Crystal & Symmetry & Case & Method & Remark & Result & measured \\
\hline
TaMoIrPt & Pmmm & - & HSE06 & - & calculated band gap E_g 0.00 eV & - \\
KCa₂InBr₆ & R3 & - & B1WC & - & calculated minimum vertical band gap 4.373 eV & - \\
NaGaH₄ & Cmcm & - & PBEsol & - & formation energy -0.11 eV per atom & - \\
FePtRhGe & F4̄3m & - & HISS & doubtful: the run may have ended in a false, metastable or unconverged electronic or spin state & total magnetic moment per atom 1.10 μB/atom & - \\
BiSBr & P2₁/m & - & rVV10 & without LO-TO splitting & highest Γ-point phonon frequency 245 1/cm & BiSBr (Pnma): highest zone-centre phonon 286.7 cm⁻¹ (Raman spectroscopy) \\
BeZn₃S₃Se & R3m & - & r2SCAN & - & density ρ 4.144 g cm⁻³; average nearest-neighbour interatomic distance 2.264 Å; unit-cell parameter a 3.769 Å; c 37.16 Å; average Be-site bond length (4 nearest neighbors) 2.218 Å & - \\
B₃N₂P & P3m1 & - & r2SCAN & without LO-TO splitting & highest Γ-point phonon frequency 1079 1/cm & - \\
GeSn₂Se₆ & C2/m & - & HISS & - & calculated minimum vertical band gap 1.136 eV & - \\
Ca₆S₅ & C2/m & - & r2SCAN & - & formation energy -2.21 eV per atom & - \\
S & P3₂21 & ε = +1.5% along [0001], all other strain components zero & PET-OMat-S+D3(BJ) (machine-learned potential) & doubtful: it relaxed to a cell whose proportions differ from the given one's by over 8% & E_strained − E_unstrained 2.081 meV/atom; uniaxial normal stress (compression negative) 1.872 GPa & - \\
YNi₃Ag₂ & P6/mmm & - & MACE-MPA-0 (machine-learned potential) & without LO-TO splitting & highest Γ-point phonon frequency 246 1/cm & - \\
SrMgZn₂Ga & Imm2 & - & PET-OMAD-S (machine-learned potential) & - & volume 21.3 Å³ per atom & - \\
WMoNiAl & F4̄3m & - & PBEsol & - & near-Fermi-level density of states (DOS, window half-width ≈ 0.2 eV) 0.832 states/eV per atom; Fermi velocity averaged over the Fermi surface 3.105 10⁵ m/s & - \\
Au₃In & Pmm2 & - & MS-PBEl & - & near-Fermi-level density of states (DOS, window half-width ≈ 0.2 eV) 0.276 states/eV per atom; Fermi velocity averaged over the Fermi surface 11.58 10⁵ m/s & - \\
LaAu₂Zn₂ & Fmmm & - & HSE06 & - & near-Fermi-level density of states (DOS, window half-width ≈ 0.4 eV) 0.459 states/eV per atom & - \\
Sn2Si2Ge & R3m & - & PET-OMat-S (machine-learned potential) & - & lowest ω_opt(Γ) (< 0 if imaginary) 35.61 1/cm & - \\
Hg₂MgZn₃S₆ & Cm & - & HSE06 & - & average bond length from Zn to its 4 closest atoms 2.385 Å; average bond length from Mg to its 4 closest atoms 2.449 Å & - \\
GaAl₃P₃Sb & Cm & ε = -3% along [010], all other strain components zero & PBEsol & - & E_strained − E_unstrained 8.781 meV/atom; uniaxial normal stress (compression negative) -4.301 GPa & - \\
In₄AlGaN₆ & Pm & uniaxial [100] strain of -1% & PET-OMat-S (machine-learned potential) & - & lowest ω_opt(Γ) (< 0 if imaginary) 80.62 1/cm & - \\
α-Ta₂C & P3̄m1 & - & MACE-MPA-0 (machine-learned potential) & - & formation energy -0.64 eV per atom & formation enthalpy -210 kJ/mol (298.15 K) \\
GaAlS₃ & Cc & uniaxial [001] strain of +1% & r2SCAN & - & unit-cell parameter a 11.30 Å; lattice parameter b 6.458 Å; c 7.109 Å; density ρ 2.904 g cm⁻³; average nearest-neighbour interatomic distance 2.233 Å; shortest S nearest-neighbour distance 2.185 Å & - \\
Cd₂MgS₂Te & Imm2 & - & vdW-DF2 & - & volume 30.1 Å³ per atom & - \\
InAsO₄ & Cmmm & - & TASK & - & electron effective mass 0.24 m₀ & - \\
Zn₅S₄Se & R3m & - & HISS & - & calculated minimum vertical band gap 3.223 eV & - \\
Cu2Ga2Se3S & C2 & - & PBEsol & - & lowest ω_opt(Γ) (< 0 if imaginary) 65.15 1/cm & - \\
AlN & P4₂/mnm & - & PET-OMAD-S (machine-learned potential) & - & C44 100.9 GPa; Voigt-Reuss-Hill Poisson ratio ν_VRH 0.285; Vickers hardness (empirical model) 13.89 GPa; aggregate compressional wave velocity V_P 9.894 km s⁻¹; transverse sound velocity v_t of the polycrystalline aggregate 5.429 km s⁻¹; Debye characteristic temperature from elastic data 812.7 K & AlN (P63mc): Poisson's ratio 0.234 (ceramic, sample density 3.254 g/cm3), longitudinal speed of sound 10.4 km/s; AlN (phase not stated): Knoop hardness 12 GPa (1 kg load); AlN (wurtzite, P63mc): transverse speed of sound 6333 m/s, Debye temperature 962 K (for T < 300 K) \\
Cr₄N & Cmmm & - & HISS & doubtful: it relaxed to a cell whose proportions differ from the given one's by over 8% & calculated band gap E_g 0.00 eV & - \\
ZrTiSi & P4/nmm & - & PBEsol & - & orientation-averaged ρλ product 11.99 10⁻¹⁶ Ω m²; resistivity–mean free path product in the basal plane 9.977 10⁻¹⁶ Ω m²; ρλ along the c-axis 20.13 10⁻¹⁶ Ω m²; energy per atom referenced to the P6̄2m structure 20.93 meV/atom; Voigt-Reuss-Hill Poisson ratio ν_VRH 0.295 & - \\
HfFe4Au & F-43m & - & r2SCAN+rVV10 & - & total magnetic moment per atom 1.54 μB/atom & - \\
Sr2CaPt3Si6 & C2/m & - & r2SCAN & without LO-TO splitting & highest Γ-point phonon frequency 366 1/cm & - \\
Bi₄Se₄IBr₂Cl & Cm & - & HSE06+D3(BJ) & - & electron effective mass 0.27 m₀ & - \\
Ti₃NiPd₂Ge₃ & Amm2 & uniaxial [100] strain of +3% & MACE-MPA-0 (machine-learned potential) & - & lowest ω_opt(Γ) (< 0 if imaginary) 83.38 1/cm & - \\